3R-InCuO₂, (101̄0) surface plane, slab thickness = 5.7 Å by GGA-PBEsol -> mean NN distance 1.858 angstrom, minimum distance between any two atoms 1.722 angstrom
AlSb (space group P3m1), neutral aluminum vacancy, -0.75% biaxial (0001) strain, 36-atom supercell, Al-rich conditions by MACE-MPA-0 (machine-learned potential) -> E_form 1.5 eV
PbTh, film with its surfaces parallel to the (112̄0) planes, thickness ≈ 9 Å by GGA-PBEsol -> average DOS within approximately ±0.2 eV of the Fermi level 0.879 states/eV per atom
Ta₃Na₄SbO₁₂ (space group P1̄) by GGA-PBE -> E_f -2.4 eV per atom
GeBi₃SbSe₇ (space group P3m1), neutral germanium-on-selenium antisite (site 7 of 7), 36-atom host supercell, chemical potentials taken from the elemental phases by PET-MAD-S 1.6 (machine-learned potential) (remark: doubtful: it includes the strain energy of another functional's geometry) -> E_form 2.3 eV
ordered In₀.₂Ga₀.₈P₀.₆As₀.₄ (space group R3m), (112̄0) surface plane, slab thickness = 4.0 Å by GGA-PBEsol -> specific surface energy 0.6 J m⁻²
ordered AlP₀.₅As₀.₅ (space group R3m), (112̄0) surface plane, slab thickness = 5.9 Å by r²SCAN -> calculated Eg (direct) 0.546 eV
Li2BiSbO6 (space group R3) by GGA-PBE -> mass density 5.871 g/cm3, mean NN distance 2.049 angstrom, unit-cell parameter a 5.410 angstrom, unit cell dimension c 14.75 angstrom, average bond length from Bi to its 6 closest atoms 2.145 angstrom, average bond length from Sb to its 6 closest atoms 2.029 angstrom
InTe (space group R3m), atomically thin sheet, 3-layer-thick film by PBE+D3(BJ) (remark: doubtful) -> me* 0.11 m_e
ordered In₀.₅Al₀.₅P (space group P4̄m2), neutral indium-on-aluminum antisite, 32-atom host supercell, chemical potentials taken from the elemental phases by GGA-PBEsol -> E_form 0.7 eV
ZnP2O6 (space group C2/c), (001) surface, 4.7 Å film by GGA-PBE -> calculated Eg (direct) 2.704 eV
Ti2HfCN2 (space group P3m1), neutral Hf vacancy, 24-atom cell by r²SCAN -> average outward movement of the atoms coordinating the defect site 0.082 angstrom, maximum host-atom displacement 0.110 angstrom
PdAu (space group R-3m), neutral O interstitial, under +1% of biaxial strain in the (0001) plane ({111} on the underlying cubic axes), 32-atom cell by GGA-PBEsol -> average DOS within approximately ±0.4 eV of the Fermi level 0.638 states/eV per atom
Sn₂CGe (space group Pmn2₁) by LDA -> average DOS within approximately ±0.2 eV of the Fermi level 0.092 states/eV per atom
PtCoSi₂ (space group Pmc2₁), (010) surface plane, slab thickness = 11.8 Å by GGA-PBEsol -> mean NN distance 2.286 angstrom, slab thickness between the outermost nuclei 10.54 angstrom, minimum distance between any two atoms 2.255 angstrom
RhLaSi₃ (space group I4mm), antimony incorporated on the silicon sublattice (5-fold site), 1 of 15 replaced by GGA-PBEsol -> unit-cell parameter a 4.287 angstrom, unit cell dimension c 9.826 angstrom, mean dopant–neighbour distance over the 5 closest atoms 2.742 angstrom, relative change in mean atomic volume 2.623 %
HfAgRbTe₃ (space group P2₁/m), (010) surface plane, slab thickness = 4.2 Å by GGA-PBEsol -> E_vac − E_CBM 3.8 eV
perovskite RuCaO₃ by GGA-PBEsol -> unit-cell parameter a 5.535 angstrom, unit-cell edge length b 7.591 angstrom, unit cell dimension c 5.277 angstrom, mass density 5.665 g/cm3, mean NN distance 2.037 angstrom, minimum distance between any two atoms 1.974 angstrom; vs measured: a = 5.528, b = 7.663, c = 5.359 Å (powder, X-ray diffraction, on the paper's own axes)
NiPd, film with its surfaces parallel to the (100) planes, around 13 Å thick, {111} surface in the parent cubic setting, substitutional Au on the outermost Pd sites by GGA-PBE -> average DOS within approximately ±0.2 eV of the Fermi level 1.375 states/eV per atom, spin polarization near the Fermi level -73.96 %, maximum local spin moment 0.834 μB
Mo3WS8, sheet by GGA-PBE -> VBM depth below vacuum 5.9 eV
AlBN₂ (space group R3m), (112̄0) surface plane, slab thickness = 8.5 Å by PBEsol+D3(BJ) -> VBM depth below vacuum 5.1 eV
NaAgCO3 (space group P63/mmc) by r²SCAN -> mass density 4.336 g/cm3, mean NN distance 1.681 angstrom, unit-cell parameter a 5.200 angstrom, unit cell dimension c 6.243 angstrom, average bond length from Na to its 6 closest atoms 2.316 angstrom, average bond length from Ag to its 6 closest atoms 2.609 angstrom
ordered InP₀.₅Sb₀.₅ (space group P3m1), (112̄0) surface plane, slab thickness = 8.7 Å by PET-OMAD-S (machine-learned potential) -> specific surface energy 0.4 J m⁻²
ordered Cs₀.₅Rb₀.₅TlCl₃ (space group F4̄3m) by GGA-PBEsol -> E_f -1.3 eV per atom
ordered Cd₀.₅Zn₀.₅O (space group Pmn2₁), (010) surface plane, slab thickness = 18.3 Å by r²SCAN -> specific surface energy 2.3 J m⁻²
Mg2SnS3 (space group P-3m1), (10-10) surface, 9.8 Å film by HSE06@PBE -> calculated band-gap energy 1.6 eV
Sb2Se2Te (space group R-3m), sheet, 1 layer by PBE+D3(BJ) -> E_vac − E_CBM 4.6 eV
γ′-Fe₄C (space group Pm3̄m) by MACE-MPA-0 (machine-learned potential) -> cell volume per atom 11 Å³ per atom
polar orthorhombic ZrO₂, (010) surface plane, slab thickness = 5.1 Å by LDA -> VBM depth below vacuum 7.4 eV
Ti2MoNiSi4 (space group Pm) by PET-OMat-S (machine-learned potential) -> cell volume per atom 14 Å³ per atom
GeBi₂Te₄ (space group R3̄m), neutral bismuth-on-germanium antisite, 28-atom host supercell, chemical potentials taken from the elemental phases by PET-MAD-S 1.6 (machine-learned potential) (remark: doubtful: it includes the strain energy of another functional's geometry) -> E_form -0.3 eV
FeSi-type PtAl, neutral aluminum-on-platinum antisite, 32-atom simulation cell, Pt-rich chemical potentials by MACE-MPA-0 (machine-learned potential) -> E_form 4.3 eV